{"formula": "Mg3Zn4O7", "sg": "R3m", "case": "-1% biaxial strain in the (11-20) plane", "xc": "rigid-ion Morse (force field)", "E_strained − E_unstrained [meV/atom]": 1.478, "direction-averaged in-plane stress σip (positive for tension) [GPa]": -1.988}
{"formula": "Mg2Ni", "sg": "Fm-3m", "xc": "MACE-MPA-0 (machine-learned potential)", "E − E(P6222) [meV/atom]": 211.7}
{"formula": "tetragonal Hf2Ti2VN5", "sg": "I4mm, tetragonal", "xc": "PET-OMat-S (machine-learned potential)", "mean atomic volume [Å3/atom]": 10.5}
{"formula": "orthorhombic NbMoCo", "sg": "Ima2, orthorhombic", "xc": "PET-OMat-S (machine-learned potential)", "remark": "without LO-TO splitting", "top zone-centre optical mode [cm⁻¹]": 316}
{"formula": "alpha-quartz GeO2", "sg": "P3_221, trigonal", "case": "under uniaxial strain of -0.75% in the [1-100] direction", "xc": "SevenNet-0 (machine-learned potential)", "mean atomic volume [Å3/atom]": 14.3, "experimental value": "unstrained GeO2 (P3221): volume 13.53 Å³/atom (diffraction)"}
{"formula": "tetragonal NaAgHgO2", "sg": "I4mm, tetragonal", "xc": "r2SCAN meta-GGA", "remark": "doubtful: it includes the strain energy of another functional's geometry", "formation energy from the elements [eV per atom]": -0.68}
{"formula": "WSeTe", "case": "sheet", "xc": "DFT (PBE)", "remark": "doubtful", "IP [eV]": 5.34}
{"formula": "VCrB7C", "sg": "Pm", "case": "+0.75% biaxial strain in the (001) plane", "xc": "r2SCAN meta-GGA", "average DOS within approximately ±0.2 eV of the Fermi level [states/eV per atom]": 0.114}